We ran GLLB-SC on rhombohedral ordered Ga0.5Al0.5Sb in No. 160 (-3% equibiaxial strain in (0001), other strain components zero) and found that its computed direct gap Eg,dir is 1.251 eV. We ran revPBE+D3(BJ) on orthorhombic InAlPBi in No. 25 and found that its bulk elastic modulus is 55 GPa. We ran DFT-PBE on ReO3-type AlF3 and found that its computed E_gap is 7.3 eV. As measured, AlF3 (R-3c) has a band gap of 11.0 eV (approximate value). When orthorhombic Al3P2As in No. 44 (ε_[001] = +1%, uniaxial) is calculated with DFT-PBEsol, the wavenumber of the lowest-lying optical phonon at the Brillouin zone centre (negative if imaginary) is 105.5 1/cm and the one-third of the trace of the high-frequency dielectric tensor is 8.746. When hexagonal GaBNP in No. 187 (-0.5% equibiaxial strain in (0001)) is calculated with PBE+D3(BJ), the wavenumber of the lowest-lying optical phonon at the Brillouin zone centre (negative if imaginary) is 25.05 1/cm. When rhombohedral Cd2BiCl in No. 160 is calculated with PET-OMat-S (machine-learned potential), the volume is 37 Å³/atom. When tetragonal PbCdF4 in No. 123 is calculated with PET-MAD-S 1.6 (machine-learned potential), the volume is 15 Å³/atom. When a sheet of ordered W0.5Mo0.5Se2 is calculated with DFT-PBE, the electron affinity (EA) is 3.8 eV. When rutile-type SiO2 ([100]–[001] shear strain: +2.4%) is calculated with GW (G0W0 from PBE), the computed direct gap Eg,dir is 8.512 eV. In the lab, unstrained SiO2 (P42/mnm) shows an optical gap of 8.75 eV (single crystal, 290 K, optical absorption threshold). We ran DFT-r2SCAN on orthorhombic MoSeTe in No. 59 (remark: doubtful) and found that its average electron effective mass is 0.56 mₑ. When rhombohedral CaHfO2F2 in No. 160 is calculated with DFT-PBEsol (remark: doubtful), the hole eff. mass (directional harmonic avg.) is 7.159 mₑ. We ran DFT-r2SCAN on tetragonal TiRuO4 in No. 113 (ε_[001] = +1%, uniaxial) and found that its computed E_gap is 0.0 eV. When paraelectric LiNbO3 in No. 167 is calculated with WC, the volume is 11 Å³/atom. Experiment gives it a volume of 10.29 Å³/atom (diffraction). When cubic EuPdCdCu in No. 216 is calculated with SevenNet-0 (machine-learned potential), the formation enthalpy is -0.3 eV per atom. When fcc Co (ε_[111] = +1.5%, uniaxial) is calculated with DFT (LDA), the volume is 10 Å³/atom. When unstrained Co (Fm-3m) is measured, the volume is 11.13 Å³/atom (291 K, diffraction). When monoclinic CuSbBr4 in No. 10 (at p = 1 GPa) is calculated with DFT (LDA), the a is 6.106 angstrom, the unit cell dimension b is 3.826 angstrom, the cell parameter along the c axis is 6.569 angstrom, the ρ is 5.470 g/cc, the ⟨dNN⟩ is 2.593 angstrom and the minimum first-shell coordination distance d_min of Cu is 2.524 angstrom.